formula  space group  case  method  remark  result  lab value
Na3TaS4  P-43m  -  r2SCAN  -  E_f -1.31 eV/atom  -
cubic perovskite PbSnO3  Pm-3m  -  GW (G₀W₀@PBEsol)  -  calculated bandgap energy 2.80 eV  PbSnO3 (Fd-3m): band gap 2.8 eV (powder, UV-vis diffuse reflectance)
Pb4AsTe2Br  P1  P1 order  PET-OMAD-S (machine-learned potential)  -  E_f -0.39 eV/atom  -
triclinic ordered BeI1.25Br0.75  P1  under an applied pressure of 1.5 GPa  PBE+D3(BJ)  doubtful  reciprocal of the direction-averaged inverse hole effective mass 0.879 m_0  -
InTe (indium telluride)  -  2D sheet  RPBE  -  calculated lowest direct bandgap 1.261 eV  -
rhombohedral Zr5C3Si2  R-3m  -  LDA  -  polycrystalline shear modulus in the Voigt-Reuss-Hill approximation 120.5 GPa; polycrystalline Young's modulus (Hill) 295.1 GPa; elastic stiffness coefficient c11 323.4 GPa; elastic stiffness coefficient c12 92.99 GPa; elastic stiffness coefficient c13 115.4 GPa; elastic stiffness coefficient c33 312.3 GPa  -
cubic CsPbF3  -  -  LAK  -  E_f -2.90 eV/atom  -
monoclinic ordered Si2.5Ge0.5N4  Pm  biaxially strained by -2.4% in the (100) plane, cell otherwise fixed  SevenNet-l3i5 (machine-learned potential)  -  strain energy 21.32 meV per atom; mean in-plane stress σ_∥ (positive = tensile) -13.63 GPa  -
monoclinic ordered Sn0.25Ge0.75S0.25Se0.75  Pm  uniaxially strained by +3% along [001]  LDA  -  atomic volume 22.4 Å³/atom  -
MnPt2Co9  P-3m1  -  r2SCAN  -  calculated bandgap energy 0.00 eV  -
tetragonal Ti2PtAg intermetallic  P4/mmm  -  PBE  doubtful  average band velocity magnitude at E_F 3.037 10⁵ m/s  -
SnGeSi6  Pm  +1.5% uniaxial strain along [010]  PBE  -  calculated lowest direct bandgap 0.387 eV  -
WMoS2Se2  P3m1  -  optB86b-vdW  -  effective mass of electrons 0.55 m_0  -
Ruddlesden-Popper Sr3Fe2O6  I4/mmm  (110) in-plane biaxial strain of +2.4%  rigid-ion Morse (force field)  -  atomic volume 14.5 Å³/atom  -
orthorhombic ordered SrHf0.5Zr0.5O3  Pmna  -  PBEsol  -  E_f -3.44 eV/atom  -
Mn3NiSiO7  P63  -  PBE+U  -  unit-cell edge length a 7.963 Å; unit-cell edge length c 4.832 Å  -